How well do first-principles methods describe Sc2Ru3Si4 (C2/c)?

Volume. Calculations give 14.71 Å³/atom with r2SCAN. In the lab it is 14.74 Å³/atom (293 K, diffraction).